Computed values

formula	symmetry	case	theory	remark	result	expt.
hexagonal V4InGaN2	P-6m2	-	r²SCAN + spin-orbit coupling	-	orbital moments (spins along c, In) -0.003 μB; orbital moments (spins along a, In) -0.001 μB	-
orthorhombic ScRhSi2	Pnma	CB electrons	r²SCAN + spin-orbit coupling	The undoped crystal's own electrons and holes change the coefficient by 10 μV/K or more up to 10²¹ per cm³ at 300 K, up to 10²¹ at 600 K and up to 10²¹ at 900 K, and the second set's often at heavier doping and lower temperature too. Those values, of which some even have their sign reversed, hang on the overlap, and on giving electrons and holes the same relaxation time. HSE06 gives these bands no gap	Seebeck coefficient at 300 K (doping 1e+20 per cm³) 3 μV/K; Seebeck coefficient at 300 K (doping 1e+21 per cm³) 8 μV/K	-
orthorhombic Sc2IrCuGa4	Amm2	-	DFT-r2SCAN	-	field gradient Vzz (Ir) 12.6 ×10²¹ V/m²; field gradient's asymmetry (Ir) 0.18; quadrupole coupling size (Ir) 248 MHz; highest NQR line (Ir) 125 MHz	-
orthorhombic In4SnBi	Pmma	-	DFT-r2SCAN	-	energy above hull 53 meV/atom	-
triclinic Ag2CdZn3Ga2S8	P1	-	DFT-r2SCAN	-	rms displacement at 298 K (Ag, a) 0.141 Å; rms displacement at 298 K (Ag, b) 0.155 Å; rms displacement at 298 K (Ag, c) 0.153 Å; rms displacement at 298 K (Cd, a) 0.126 Å; rms displacement at 298 K (Cd, b) 0.127 Å; rms displacement at 298 K (Cd, c) 0.120 Å	-
tetragonal Ni4Ir3	I4/mmm	-	r²SCAN + spin-orbit coupling	-	magnetic anisotropy constant 4.51 MJ/m³; magnetic anisotropy energy 0.49 meV per magnetic atom	-
AuV2O6	Ibam	-	r²SCAN+U shifted to the HSE06 gap	-	direct absorption at 589 nm 1.6 per μm	-
monoclinic ordered Zr0.5Ti0.5O2	P2/c	Zr vacancy	r²SCAN with HSE06 band edges	-	transition level above valence band (+4/+3) 0.87 eV	-
BaPt2GeSb	P21/m	-	DFT-r2SCAN	-	universal anisotropy index 8.1	-
monoclinic BiSb3S6	P2_1/m	CB electrons	HSE06 + spin-orbit coupling	-	Seebeck coefficient at 300 K (doping 1e+21 per cm³) -21 μV/K	-
orthorhombic Fe6Ni5Zn	Cmmm	-	r²SCAN + spin-orbit coupling	-	orbital moments (spins along c, Zn) -0.002 μB; orbital moments (spins along a, Zn) -0.003 μB	-
orthorhombic Ba2Sn	Pnma	CB electrons	r²SCAN + spin-orbit coupling	The undoped crystal's own electrons and holes change the coefficient by 10 μV/K or more up to 10¹⁹ per cm³ at 600 K and up to 10¹⁹ at 900 K, and the second set's often at heavier doping and lower temperature too. Those values hang on the gap, and on giving electrons and holes the same relaxation time. r2SCAN usually makes a gap too narrow. HSE06 gives these bands a gap of 0.38 eV	Seebeck coefficient at 300 K (doping 1e+21 per cm³) -37 μV/K	-
monoclinic YAuZn3	P2_1/m	197Au Mössbauer spectroscopy	DFT-r2SCAN	-	quadrupole splitting (Au) 1.36 mm/s; field gradient Vzz (Au) 11.7 ×10²¹ V/m²; field gradient's asymmetry (Au) 0.80	-
tetragonal Ti2CoNiPt2Zn2	P-4m2	-	r²SCAN + spin-orbit coupling	-	magnetic anisotropy constant -0.23 MJ/m³; magnetic anisotropy energy -0.16 meV per magnetic atom	-
B3 ZnO	-	-	GW (G0W0 from r²SCAN)	-	calculated band gap 2.97 eV	band gap = 3.27 eV (zinc blende)
rhombohedral Y2AuAl6Si4	R-3m	-	DFT-r2SCAN	-	field gradient Vzz (Au) 7.85 ×10²¹ V/m²; field gradient's asymmetry (Au) 0.00; quadrupole coupling size (Au) 104 MHz; highest NQR line (Au) 51.9 MHz	-
trigonal SrRuOsO6	P312	-	DFT-r2SCAN	-	rms displacement along one axis at 0 K (Sr) 0.042 Å; rms displacement along one axis at 0 K (Ru) 0.032 Å; rms displacement along one axis at 0 K (Os) 0.028 Å; rms displacement along one axis at 0 K (O) 0.056 Å	-
P4/nmm Ta2Se(001) on Cmcm ZrSi2(010)	-	-	r²SCAN+rVV10	-	work of separation 1.33 J/m²; contact potential -0.57 eV	-
Y3Pt2	R-3	-	DFT-r2SCAN	-	field gradient Vzz (Pt) -23.2 ×10²¹ V/m²; field gradient's asymmetry (Pt) 0.18	-
rhombohedral Sn3As2Te2S4	R-3m	CB electrons	r²SCAN + spin-orbit coupling	The undoped crystal's own electrons and holes change the coefficient by 10 μV/K or more up to 10¹⁸ per cm³ at 300 K, up to 10¹⁹ at 600 K and up to 10²⁰ at 900 K, and the second set's often at heavier doping and lower temperature too. Those values, of which some even have their sign reversed, hang on the gap, and on giving electrons and holes the same relaxation time. r2SCAN usually makes a gap too narrow. HSE06 gives these bands a gap of 0.18 eV	highest power factor over relaxation time (with a coefficient of at least 100 microvolt per K, 300 K) 3.3 ×10¹⁰ W/(m K² s); highest power factor over relaxation time (with a coefficient of at least 100 microvolt per K, 600 K) 31 ×10¹⁰ W/(m K² s)	-
orthorhombic Ba5Si2N6	P2_12_12_1	interstitial H, in equilibrium with the competing phases the host would decompose into	r²SCAN with HSE06 band edges	further charges may be stable	formation energy with Fermi level in mid gap 0.41 eV	-
TiNb2Au	P4mm	-	DFT-r2SCAN	-	quadrupole coupling size (Au) 288 MHz; highest NQR line (Au) 144 MHz	-
orthorhombic BaPtGa4	Pmma	-	DFT-r2SCAN	-	field gradient Vzz (Pt) 6.45 ×10²¹ V/m²; field gradient's asymmetry (Pt) 0.60	-
Pm-3m FeNi3(111) on R-3m Ge4As2Te7(0001)	-	-	r²SCAN+rVV10 with HSE06 band edges	this method failed a lab check: a barrier's change between two metals on one substrate	electron barrier 0.03 eV	-
ScSb3S6	P21/m	-	r²SCAN+rVV10 and r²SCAN	-	hole polaron mass 1.5 m_e	-
Ag2AuPS4	Fmm2	197Au Mössbauer spectrum	DFT-r2SCAN	-	quadrupole splitting (Au) -4.44 mm/s; field gradient Vzz (Au) -39.4 ×10²¹ V/m²; field gradient's asymmetry (Au) 0.62	-
amorphous Al0.6Sc0.4O1.5 on GaSb	-	-	DFT-r2SCAN	a learned potential made the glass; this method failed its lab check	insulator density 3.272 g/cm³; insulator's optical permittivity 3.285	-
orthorhombic FeSn2	Fddd	-	r²SCAN + spin-orbit coupling	-	orbital moments (spins along c, Fe) 0.089 μB; orbital moments (spins along a, Fe) 0.080 μB	-
AgAl3As2Te2	P-4m2	-	r²SCAN+rVV10	-	rms displacement along one axis at 0 K (Ag) 0.054 Å; rms displacement along one axis at 0 K (Al) 0.053 Å; rms displacement along one axis at 0 K (As) 0.043 Å; rms displacement along one axis at 0 K (Te) 0.042 Å	-
AuScSnSe3	Pnma	-	r²SCAN+rVV10	-	field gradient Vzz (Au) -40.5 ×10²¹ V/m²; field gradient's asymmetry (Au) 0.07; quadrupole coupling size (Au) 536 MHz; highest NQR line (Au) 268 MHz	-
EuRhAl4Si2	P4/mmm	-	r²SCAN+U	-	Curie Weiss temperature -5.5 K	Curie-Weiss temperature = 6.9 K (in the basal plane, from the magnetic susceptibility, on a single crystal)
monoclinic ZrPd2Pt8	C2/m	-	DFT-r2SCAN	-	field gradient's asymmetry (Pd) 0.15	-